Simulation summary

| compound | space group | case | functional | result | expt. |
|---|---|---|---|---|---|
| GaNi2Mg | P63/mmc, no. 194 | - | r2SCAN+rVV10 | DOS near EF (about ±0.2 eV) 0.519 states/eV per atom | - |
| L21 Fe2MnSi | - | -1.5% uniaxial strain along [001] | r²SCAN | cell volume per atom 10.7 Å³ per atom | unstrained Fe2MnSi (Fm-3m): volume 10.92 Å³/atom (diffraction) |
| GaBNP | Pmc21, no. 26 | - | HSE | calculated direct band gap 1.505 eV | - |
| Sc2SiAl | Pmma, no. 51 | - | BEEF-vdW | E_form -0.49 eV/atom | - |